First-principles data

rhenium trioxide (ReO3) (P6/mmm), (10-10) surface plane, thickness t = 15.4 Å by LDA (remark: doubtful: it includes the strain energy of another functional's geometry) → surface energy γ 1.36 J/m^2
cubic perovskite NbBaO3, substitutional titanium impurity at the niobium site (Ti_Nb), doped with 25% titanium by r2SCAN → density of electronic states g(E) within roughly 0.4 eV on either side of the Fermi level 0.260 states/eV per atom
HfTiAu8Zn6 (Cmmm) by MACE-MPA-0 (machine-learned potential) → bulk modulus K 107 GPa
Cd4HgS4Te (Cm), Sb substituting for S (site 3 of 4), 1 in 12 by HSE06 → computed widest DOS gap near the Fermi level EF 0.865 eV, computed HOMO-LUMO gap 0.000 eV
Be3N2 (P63/mmc) by r²SCAN+D3(BJ)-ATM → computed smallest direct gap 5.473 eV; vs experiment: Be3N2 (Ia-3): band gap 3.8 eV (film, ellipsometry)
UGeO4 (I41/a), neutral Ge vacancy, 24-atom cell by MVS (remark: doubtful) → computed widest DOS gap near the Fermi level EF 1.339 eV
V2Ti3ZrC6 (C2/m), substitutional lead impurity at the vanadium site (Pb_V), 1 of 6 replaced by r2SCAN → density of electronic states g(E) within roughly 0.4 eV on either side of the Fermi level 0.310 states/eV per atom
AlCuRhTi (F-43m), neutral copper-site vacancy (V_Cu), 32-atom supercell, elemental reference states by MACE-MPA-0 (machine-learned potential) → formation enthalpy 0.54 eV
Al5InSb6 (Pm) by LDA → computed widest DOS gap near the Fermi level EF 0.904 eV, computed HOMO-LUMO gap 0.904 eV
AlAuNiZr(11-20) surface (P-3m1), thickness t = 10.6 Å by EAM (force field) → surface energy γ 1.10 J/m^2
SrAg2Zn (R3m), neutral Zn vacancy, 32-atom cell by r²SCAN+D3(BJ) → density of electronic states g(E) within roughly 0.4 eV on either side of the Fermi level 0.424 states/eV per atom
HgSnSe2 (R3m), 2D form, thickness 1 layer by HLE17 (remark: doubtful) → ionization potential 6.38 eV
NbHf2VC4 (P-1), substitutional boron impurity at the carbon site (B_C) (next to 3 Hf, 1 Nb and 2 V), 1 of 16 replaced by MGGAC → density of electronic states g(E) within roughly 0.4 eV on either side of the Fermi level 0.356 states/eV per atom
MoCrAs2P2 (Cm) by rMS-RPBEl → density of electronic states g(E) within roughly 0.4 eV on either side of the Fermi level 0.347 states/eV per atom
Mg3La4 (Cmmm), neutral La vacancy (14-fold site), 28-atom cell, Mg-rich by HSE06 (remark: doubtful: it includes the strain energy of another functional's geometry) → formation enthalpy 1.12 eV
PdGa4Al (I4/mcm) by SCAN+rVV10 → density of electronic states g(E) within roughly 0.4 eV on either side of the Fermi level 0.216 states/eV per atom